Computed values

According to LDA+U, YNi2Si2 (space group I4/mmm, No. 139) has a V/N of 14.2 Å^3/atom. In the lab, YNi2Si2 (I4/mmm) shows a volume of 14.97 Å³/atom (diffraction). According to PET-OMat-S (machine-learned potential), LiSrN (space group P42/mmc) has a formation energy of -0.54 eV atom⁻¹. At the rVV10 level, mercuric cyanamide (HgCN2) (space group P2_1/c, No. 14) ((010) biaxial strain, ε = +1.5%) shows a V/N of 16.0 Å^3/atom. Measurements on unstrained HgCN2 (P21/c) find a volume of 15.25 Å³/atom (diffraction). According to PBEsol, Zr2N2Te (space group P6_3/mmc, No. 194) ((0001) biaxial strain, ε = -2%) has a wavenumber of the lowest-lying optical phonon at the Brillouin zone centre (negative if imaginary) of 69.71 cm^-1. According to PET-OMat-S (machine-learned potential), FeGa2Te4 (space group P-42m, No. 111) (remark: not the ground state) has a wavenumber of the lowest-lying optical phonon at the Brillouin zone centre (negative if imaginary) of 51.53 cm^-1. According to PET-MAD-S 1.6 (machine-learned potential), TaMo5 (space group P4/mmm, No. 123) has a V/N of 16.1 Å^3/atom. At the r2SCAN level, La2Rh3Ge (space group R-3m, No. 166) ((0001) biaxial strain, ε = -4.5%) (remark: without LO-TO splitting) shows a highest-frequency Γ mode without LO–TO splitting of 270 cm^-1. According to PET-OMat-S (machine-learned potential), Mn2CoZn (space group P4mm, No. 99) ((100) biaxial strain, ε = +0.75%) has a wavenumber of the lowest-lying optical phonon at the Brillouin zone centre (negative if imaginary) of 172.7 cm^-1.